According to LAK, orthorhombic WAg (space group Cmmm) has an electronic density of states near the Fermi level (within about 0.2 eV) of 0.637 states/eV per atom and an average Fermi velocity of 5.850 10⁵ m/s. Experimentally, CdS (F-43m) has a volume of 24.81 Å³/atom (diffraction). According to BLYP+D3, CdS (space group P63mc) has an average volume per atom of 25.3 Å³/atom. Experimentally, unstrained ZnSnO3 (R-3) has a band gap of 3.7 eV (powder, optical absorption). According to PBE0@PBE, monoclinic ZnSnO3 (space group C2/m) (+0.8% biaxial strain in the (100) plane) has a calculated direct band gap of 3.070 eV. According to PBE, WMo3C4 (space group Pmm2) (+0.8% biaxial strain in the (001) plane) has an electronic density of states near the Fermi level (within about 0.2 eV) of 0.205 states/eV per atom, a strain energy per atom of 3.228 meV per atom and a direction-averaged in-plane stress σip (positive for tension) of 6.198 GPa. As measured, unstrained TiN (face-centred cubic, Fm-3m) has a density of 5.43 g/cm³. At the PBEsol level, hexagonal TiN (space group P63/mmc) (+1% uniaxial strain along [11-20]) shows a c-axis lattice parameter of 10.48 angstrom, a D_calc of 5.319 g/cm^3, a mean nearest-neighbour (NN) spacing of 2.118 angstrom, a minimum first-shell distance around N of 2.106 angstrom, a distance from N to its farthest first-shell neighbor of 2.161 angstrom and a mean ε_trans of -0.185 %. According to PBE0, orthorhombic Ga4AlAs4Sb (space group Imm2) (-2.4% uniaxial strain along [001]) has a calculated direct band gap of 1.350 eV. At the PBE level, orthorhombic RbRu2Ge2 (space group Fddd) (-2% biaxial strain in the (100) plane) shows a distance from Ru to its farthest first-shell neighbor of 2.433 angstrom and a lattice strain Δd/d0 of the (100) planes of 2.857 %. According to PBE, cubic Pt2Si (space group Fm-3m) has an electronic density of states near the Fermi level (within about 0.2 eV) of 0.578 states/eV per atom and an average Fermi velocity of 5.063 10⁵ m/s. At the r²SCAN level, tetragonal Sr2HfTiO6 (space group P4/mmm) shows an average volume per atom of 13.0 Å³/atom. According to r²SCAN, rhombohedral FeIr3Sn4 (space group R3) (remark: not the ground state) has a DOS at the Fermi level of 0.471 states/eV per atom, a DOS spin polarization near EF of -44.40 % and a maximum local spin moment of 2.199 μB. According to WC, tetragonal Mn2PtPd5 (space group P4/mmm) has an electronic density of states near the Fermi level (within about 0.2 eV) of 1.073 states/eV per atom, a DOS spin polarization near EF of 9.62 % and a maximum local spin moment of 3.843 μB. Measurements on unstrained Si3N4 (amorphous) find a band gap of 5.0 eV (stoichiometric). According to PBE+D3(BJ), beta-Si3N4 (space group P63/m) (+3.6% biaxial strain in the (0001) plane) has a calculated Eg of 3.88 eV. According to AM05, cubic RbBr (space group Fm-3m) (on the lattice of RbI) has an effective mass of electrons of 0.44 m0. At the WC level, monoclinic ordered Ta0.5Nb0.5P (space group Pc) shows a calculated Eg of 0.00 eV. At the PET-OMat-S (machine-learned potential) level, tetragonal Sr3CoFe2O6 (space group P4/mmm) shows a C44 of 36.16 GPa, a VRH Poisson's ratio of 0.259, a polycrystalline longitudinal sound velocity of 5.618 km s⁻¹, a polycrystalline shear wave velocity of 3.205 km s⁻¹ and a ΘD (elastic) of 437.8 K. At the PBE level, cubic AgPO3 (space group Fd-3m) shows a GH of 82.85 GPa, an E_VRH of 218.1 GPa, a C11 of 286.9 GPa, a C12 of 153.4 GPa and a C44 of 95.75 GPa.